Simulation summary

According to HSE06, KAlMo2O8 [P-3m1] has a calculated band gap of 5.42 eV. At the r²SCAN+U+rVV10 level, CdI2-type vanadous chloride shows a stabilisation energy of non-collinear magnetic order with respect to the lowest-energy collinear order of 0.0 meV per magnetic atom, an energy gain of noncollinear order at fixed geometry of 4.4 meV per magnetic atom, an energy gain of noncoplanar order over the lowest coplanar or collinear state of 0.0 meV per magnetic atom, a stabilisation energy of the lowest-energy order found (collinear or non-collinear) with respect to the candidate's own magnetic order of 0.0 meV per magnetic atom, a net magnetic moment per magnetic atom with unconstrained spin directions of 0.00 Bohr magnetons and a net magnetization μ₀M with unconstrained spin directions of 0.00 T. According to HSE06, La2MnN3 [Immm] has a calculated minimum direct band gap of 1.02 eV and a calculated density of 6.83 g/cc. At the r²SCAN+U level, lithium manganese dioxide (LiMnO2) [#113] shows an E_form of -2.12 eV atom⁻¹. Experiment gives LiMnO2 (Pmmn) a formation enthalpy of -839.4 kJ/mol (powder, 300 K). According to r2SCAN, Au2LiSn2Zr [#122] has a magnetic moment per atom of 0.00 Bohr magnetons per atom. According to r²SCAN+rVV10, Cs3IO(IO3)2 [P1] has an E_form of -1.08 eV atom⁻¹. According to r²SCAN+rVV10, As2Cs2Pd [#63] has a cell volume per atom of 33.8 A^3/atom. At the r²SCAN+U level, B2Ba12Cr10O31 [#174] shows a cell volume per atom of 14.6 A^3/atom. According to r2SCAN, GdTl [#123] has a magnetic moment per atom of 0.00 Bohr magnetons per atom. At the PBE level, Sc2BC2 [I4/mmm] shows a shear modulus μ of 72 GPa and an E of 183 GPa. At the HSE06 level, Al2Fe3Si3 [#2] shows a calculated minimum direct band gap of 1.16 eV. Experiment gives it a band gap of 0.18 eV (polycrystal, Arrhenius plot of resistivity). According to r²SCAN+rVV10, copper dibromide (CuBr2) [#61] has an E_form of -0.30 eV atom⁻¹. When CuBr2 (C2/m) is measured, the formation enthalpy is -141.8 kJ/mol (298.15 K). At the r2SCAN level, B2CeHfNi8 [#191] shows a calculated band gap of 0.00 eV. According to r2SCAN, Cr3H2O6 [#12] has a cell volume per atom of 8.5 A^3/atom. According to r2SCAN, lutetium oxide bromide (LuOBr) [#59] has a magnetic moment per atom of 0.00 Bohr magnetons per atom. According to r2SCAN, KCN [Amm2] has a magnetic moment per atom of 0.00 Bohr magnetons per atom. At the r2SCAN level, RbTl3Te4 [C2] shows an E_form of -0.47 eV atom⁻¹. According to r²SCAN+rVV10, K2CrF6 [I4/mmm] has an E_form of -3.05 eV atom⁻¹. At the r²SCAN+rVV10 level, Co2Cs3O5 [#40] shows a calculated density of 4.76 g/cc, an energy relative to competing phases of 47 meV per atom and a crystal binding energy relative to isolated atoms of 4.12 eV atom⁻¹. According to HSEsol, Mg2SSe [#122] has a magnetic moment per atom of 0.00 Bohr magnetons per atom. At the r²SCANh level, VSbO4 [I41md] shows a r2SCANh band gap of 1.36 eV and a ΔEg (smallest vertical gap minus band gap, r²SCANh) of 0.61 eV. At the PBE level, AlCa2MnO5 [#46] shows a cell volume per atom of 12.2 A^3/atom. In experiments on AlCa2MnO5 (Ima2), the volume is 11.87 Å³/atom (diffraction). According to DD-r²SCANH with spin-orbit coupling, strontium metatantalate (SrTa2O6) [#123] has a calculated band gap of 4.36 eV. As measured, SrTa2O6 (orthorhombic, Pnma) has a band gap of 4.4 eV. At the r²SCAN+rVV10 level, H3MnO4Tl [#5] shows a maximum on-site magnetic moment of 2.31 Bohr magnetons, a Js of 0.00 T and an energy change from FM to the most stable non-FM ordering of -112 meV per magnetic atom.